How well do first-principles methods describe Li3SrMnN3 (R-3)?

Volume: calculated: r2SCAN 11.61 Å³/atom; PBE 11.74 Å³/atom | measured: 11.82 Å³/atom (diffraction)
Band gap: calculated: HSE06 2.67 eV; r2SCAN 1.39 eV; PBE 0.88 eV | measured: 1.11 eV (powder, diffuse reflectance)